Task: estimate the DFT-HSE06 result for M'-YTaO4 [P2/c].
Answer: computed smallest direct band-gap energy E$_{g}$,dir 6.12 eV
In experiments on YTaO4 (C2/c), the optical gap is 5.0 eV (single crystal, absorption edge from Tauc plots of polarized transmittance).